crystal, symmetry, case, functional, remark, result, expt.
cubic AgAuCaLa, F-43m, -, HSE06, -, N(E) within ~0.2 eV of E_F 0.705 states/eV per atom; mean Fermi velocity ⟨v_F⟩ 5.195 10⁵ m/s; modulus of rigidity (Hill average) 21.74 GPa; Hill-averaged Young's modulus 57.37 GPa; elastic tensor component C11 79.62 GPa; elastic tensor component C12 39.70 GPa, -
orthorhombic Sr4SeTe3, Cmmm, -, r2SCAN, -, directional harmonic mean hole mass ⟨1/m_h*⟩⁻¹ 0.410 m_0, -
orthorhombic GaTi5, Cmmm, uniaxial [001] strain of +3%, HISS, -, N(E) within ~0.2 eV of E_F 0.867 states/eV per atom, -
rhombohedral InGeTe, R-3m, with the lattice vectors of InSnTe, r2SCAN, -, N(E) within ~0.2 eV of E_F 0.069 states/eV per atom, -
monoclinic Mo2TaN, C2/m, -, PBEsol+DMFT, -, largest local d moment surviving at long times in the paramagnet 0.000 μB; maximum short-time (τ = 0) d-shell moment 1.737 μB; m*/m_band 1.087, -
monoclinic AlInTe3, C2/m, -, RS-DDH, -, calculated smallest valence-to-conduction band gap at the same k-point 1.125 eV, -
orthorhombic AgCuFr2O4, Amm2, -, PBEsol, doubtful, average ε_∞ 4.237; isotropically averaged refractive index n(λ → ∞) 2.058, -
tetragonal PdRuTi4, P4/mmm, biaxially strained by -3% in the (001) plane, PBEsol, -, strain energy 22.03 meV atom⁻¹; mean in-plane stress σ_∥ (positive = tensile) -7.061 GPa, -
trigonal Mg4GeSiO8, P3m1, -, PBEsol, -, elastic tensor component C13 62.54 GPa; elastic tensor component C33 328.5 GPa; elastic tensor component C44 69.59 GPa; Poisson's ratio ν_H in the Hill approximation 0.265; polycrystalline longitudinal sound velocity 7.489 km/s; transverse elastic wave velocity in the polycrystal 4.237 km/s, -
PtPd6Au, Fm-3m, -, optB86b-vdW, -, cell volume per atom 15 Å³/atom, -
rhombohedral Cd5SSe3Te, R3m, -, Stillinger-Weber (force field), without LO-TO splitting, highest-frequency Γ mode without LO–TO splitting 351 cm-1, -
B2 ruthenium aluminide, -, biaxially strained by -0.75% in the (110) plane, vdW-DF3-opt2, -, cell volume per atom 13 Å³/atom, unstrained RuAl (Pm-3m): volume = 13.39 Å³/atom (diffraction)